| formula | space group | case | observed | theory | remark | result |
|---|---|---|---|---|---|---|
| Mg2Cd3Te5 | C2 | - | Cd0.6Mg0.4Te (alloy, F-43m): band gap = 2.35 eV (film, 5 K) | hybrid DFT (HSE06) | - | computed band gap 2.20 eV |
| KH3O2 | P21/c | Cs substituting for K, 1 in 8 | - | optB88-vdW | doubtful: it includes the strain energy of another functional's geometry | substitution energy 0.31 eV |
| Co3Si7 | Im-3m | germanium replacing silicon (4-fold site), 7.14% Ge | - | hybrid DFT (HSE06) | - | computed widest gap in the density of states around E_F 0.417 eV; computed HOMO-LUMO gap 0.417 eV |
| (100)-oriented Zr2Sb surface | I4/mmm | 6.1 Å film | - | r2SCAN+SOC | doubtful: it includes the strain energy of another functional's geometry | E_surf 1.58 J m-2 |
| Sc3In2Al | P4/mmm | Ge substituting for In, 1 in 8 | - | mBEEF | doubtful: it includes the strain energy of another functional's geometry | substitution energy 0.15 eV |
| (0001)-oriented Ga3Ag3Mg surface | R-3 | 10.4 Å film | - | OFR2 | - | WF 4.35 eV |
| (100)-oriented Sn2InMg7 surface | I4/mmm | 4.8 Å film | - | r2SCAN+D3(BJ) | - | electronic DOS in a window of about ±0.2 eV centered on the Fermi energy 0.449 states/eV per atom |
| (100)-oriented PtRuW2 surface | I4/mmm | 7.8 Å film | - | rev-vdW-DF2 | doubtful | electronic DOS in a window of about ±0.2 eV centered on the Fermi energy 0.931 states/eV per atom |
| BaCa2Sn | Cmcm | (001) surface, 4.5 Å film | - | hybrid DFT (HSE06) | - | computed band gap 0.00 eV |
| NdTe3 | Cmcm | sheet, 1 layer | - | rVV10 | - | largest atomic spin magnetic moment 3.148 μB |
| CoAgF4 | P2/m | - | - | HISS | doubtful | computed widest gap in the density of states around E_F 2.599 eV |
| NaAg3S2 | Fd-3m | - | - | DFT (PBEsol) | - | formation energy -0.35 eV/atom |
| AgAu4 | I4/mmm | lithium replacing silver, 1 in 5 | - | r2SCAN+SOC | - | electronic DOS in a window of about ±0.4 eV centered on the Fermi energy 0.249 states/eV per atom |
| (010)-oriented NiRhY3 surface | P21/m | 11.8 Å film | - | DFT (PBEsol) | - | WF 3.15 eV |
| (110)-oriented GaZnMn2 surface | Fm-3m | 8.3 Å film | - | hybrid DFT (HSE06) | - | magnetic moment per atom 2.09 μ_B/atom |
| (100)-oriented Pb4Se3Te surface | Imm2 | 15.5 Å film | - | HISS+SOC | - | E_vac − E_VBM 4.65 eV |
| Al2Ni3Pt4 | C2/m | cobalt replacing platinum (next to 4 Al, 4 Ni and 4 Pt), 1 in 16 | - | hybrid DFT (HSE06) | doubtful: it relaxed to a cell whose proportions differ from the given one's by over 8% | electronic DOS in a window of about ±0.4 eV centered on the Fermi energy 0.253 states/eV per atom; spin polarization near E_F -13.14 %; net spin magnetic moment per cell 14.37 μB; largest atomic spin magnetic moment 1.870 μB |
| (100)-oriented In2Cu2Sb surface | C2/m | 17.2 Å film | - | DFT (PBEsol) | - | WF 4.07 eV |
| FeRh4 | I4/mmm | (001) surface, 9.2 Å film | - | PBEsol+DMFT | not the ground state | computed band gap 0.00 eV |
| RuB2 | Pmmn | - | - | DFT (LDA) | - | electronic DOS in a window of about ±0.4 eV centered on the Fermi energy 0.259 states/eV per atom |
| (11-20)-oriented CrMgF6 surface | P312 | 7.2 Å film | - | DFT (PBEsol) | - | electronic DOS in a window of about ±0.2 eV centered on the Fermi energy 0.576 states/eV per atom; spin polarization near E_F 91.81 %; largest atomic spin magnetic moment 1.860 μB |
| InAu2Sr | R-3m | magnesium replacing indium, 1 in 8 | - | HSEsol | - | electronic DOS in a window of about ±0.4 eV centered on the Fermi energy 0.383 states/eV per atom |
| Sc3Y3SiSe3S2 | P1 | - | - | DFT (r2SCAN) | - | electronic DOS in a window of about ±0.4 eV centered on the Fermi energy 0.419 states/eV per atom |
| Ga6Ti10C | P-31m | tantalum replacing titanium (site 1 of 3), 5% Ta | - | hybrid DFT (HSE06) | - | electronic DOS in a window of about ±0.4 eV centered on the Fermi energy 0.580 states/eV per atom |